* scheelite-type scandium orthovanadate, -1% biaxial strain in the (110) plane: DD-RSH-CAM computed band gap 4.95 eV [experimental value: unstrained ScVO4 (I41/amd): optical gap = 3.49 eV (77 K, lowest band of the luminescence excitation spectrum)]
* rhombohedral Ir4Sb4TeSe3 [#146]: mBEEF energy of formation -0.44 eV per atom